Simulation summary

Li2Ca2AsP (P-4m2) / DFT (PBEsol) / bulk modulus: 42 GPa
SrAgSn3 (I4mm) / HSE06 hybrid DFT / bulk modulus: 49 GPa
Sr2CaCo3Si6 (C2/m) / r2SCAN meta-GGA / bulk modulus: 95 GPa
ZnSiO3 (R-3c) / DFT (PBEsol) / bulk modulus: 126 GPa; vs measured: ZnSiO3 (ilmenite): bulk modulus = 216 GPa (K' assumed 4, static compression XRD)
Ga4Pb (I4/m, #87) / PET-OMat-S (machine-learned potential) / bulk modulus: 45 GPa
LiBaAlSb2 (I-4m2) / PET-OMat-S (machine-learned potential) / bulk modulus: 36 GPa
cotunnite strontium fluoride / DFT (PBEsol) / bulk modulus: 71 GPa; vs measured: bulk modulus = 74 GPa (powder, diamond-anvil X-ray diffraction)
MgPb3Ga4O10 (P1, #1) / DFT (PBEsol) / bulk modulus: 60 GPa
Cs2SeI4 (I4/mmm) / HSE06 hybrid DFT / bulk modulus: 6 GPa
Co9Ni2Ir (P-62m, #189) / MACE-MPA-0 (machine-learned potential) / bulk modulus: 215 GPa
PdCu2Sn2 (P-6m2, #187) / HSE06 hybrid DFT / bulk modulus: 101 GPa
GaAl4N5 (R3m) / DFT (PBEsol) / bulk modulus: 198 GPa